Calculated properties

As measured, Li2IrO3 (C2/m) has a band gap of 0.34 eV (optical conductivity onset). Calculations on Li2IrO3 (P-1) with r²SCAN yield a theoretical Eg^dir of 0.26 eV. Calculations on CaCuVO₄ (calcium copper vanadium oxide) (No. 63) with r²SCAN yield a ΔHf of -2.44 eV atom⁻¹. Calculations on HfGa₁₂In₈La₁₁O₄₈ (No. 22) (treated as non-magnetic) with r²SCANh yield a crystal density of 6.56 g/cm^3. Calculations on Sc₂Ti₃Ge₄ (scandium titanium germanide) (No. 14) with r²SCAN yield a shear modulus μ of 78 GPa and a modulus of elasticity of 189 GPa. With r²SCAN, we obtain for Ba₂TeBr₂ (No. 62) a clamped-ion permittivity ε∞ computed with the r2SCAN functional of 4.04. Calculations on MnTaOF₅·4H₂O (No. 4) with r²SCAN+U+rVV10 yield a shear modulus μ of 16 GPa and a modulus of elasticity of 37 GPa. Calculations on an arsenic atom occupying a selenium lattice site (As_Se) in CsScSe₂ (cesium scandium selenide) (No. 166) with r²SCAN+rVV10, against HSE06's band edges yield a min(ET − EV, EC − ET) for the deepest defect level of 0.76 eV and an EA − EV of the dopant of 0.76 eV. Calculations on InSnO₂ (indium tin oxide) (No. 166) with r²SCAN yield a surface energy of the most stable facet and termination of 0.49 J/m^2 and an electron work function for the energetically most favorable surface orientation and termination of 4.24 eV. With HSE, we obtain for Zr₃WP₈O₂₈ (No. 1) a theoretical electronic band gap of 1.83 eV. When BaPb2(CO3)2F2 (R-3m) is measured, the volume is 14.03 Å³/atom (293 K, diffraction). Calculations on BaPb2(CO3)2F2 (R-3m) with r²SCAN+rVV10 yield an atomic volume of 13.6 Å³/atom. Calculations on the (010) face of Y₃Ge₄ (yttrium germanide) (No. 63) with r²SCAN yield an adsorption energy of intact N₂ (r²SCAN) of -0.79 eV. Calculations on the (201) face of Mg-In compound Mg₂In₅ (No. 15) with r²SCAN (remark: on (201), N next to In and Mg, H to Mg) yield a r2SCAN energy of NH₃ fragments coadsorbed on neighboring sites of -0.18 eV. With HSE, we obtain for Ba₃BO₃As (No. 194) a theoretical Eg^dir of 2.47 eV and a theoretical energy gap including spin-orbit interaction of 2.29 eV. With r²SCAN+rVV10, we obtain for TiGeO4 (P-421m) a ΔHf of -2.60 eV atom⁻¹. With r²SCAN, we obtain for CdNa₂SiO₄ (No. 7) a crystal density of 3.79 g/cm^3, a formation energy with respect to competing phases of 6 meV/atom and a cohesive energy of 4.63 eV atom⁻¹. Calculations on K3U4O12 (Im-3m) with r²SCAN+rVV10 yield a crystal density of 6.81 g/cm^3, a formation energy with respect to competing phases of 31 meV/atom and a cohesive energy of 6.43 eV atom⁻¹. With r²SCAN, we obtain for NaCaRh4Ge4 (P4/mmm) an atomic volume of 17.8 Å³/atom. Calculations on CaZn2As2 (P-3m1) with the study of doping limits (r²SCAN, against HSE06's band edges) yield an n-type pinning energy below the CBM of 0.30 eV and a VBM-referenced Fermi energy at the hole-doping limit of -1.09 eV. In the lab, In2Li2GeSe6 (Cc) shows a band gap of 2.3 eV (powder) and a band gap of 2.3 eV. Calculations on In₂Li₂GeSe₆ (No. 9) with HSE yield a theoretical Eg^dir of 2.19 eV and a theoretical energy gap including spin-orbit interaction of 2.11 eV. Calculations on the (101̄) face of Sr₅LaO₆ (strontium lanthanum oxide) (No. 12) with r²SCAN (remark: on (10−1), next to O and Sr) yield a dissociative adsorption barrier of gas-phase H₂ (r2SCAN) of 0.44 eV, a r2SCAN energy of H₂ fragments coadsorbed on neighboring sites of 0.40 eV and a r2SCAN transition-state energy for H₂ dissociation of 0.44 eV. Calculations on CaPtGa3 (I4mm) with r²SCAN yield a shear modulus μ of 28 GPa and a modulus of elasticity of 77 GPa. With r²SCAN, we obtain for anti-Ruddlesden-Popper Sr₄P₂O (No. 139) a shear modulus μ of 37 GPa and a modulus of elasticity of 90 GPa. Calculations on InNaGeSe₄ (No. 14) with r²SCAN+rVV10 yield a crystal density of 4.25 g/cm^3, a formation energy with respect to competing phases of 44 meV/atom and a cohesive energy of 3.33 eV atom⁻¹. With r²SCAN, Reuss's bound at 300 K, we obtain for InZr₂N MAX phase a bulk modulus in the Reuss approximation at room temperature from the r2SCAN meta-GGA of 136.7 GPa.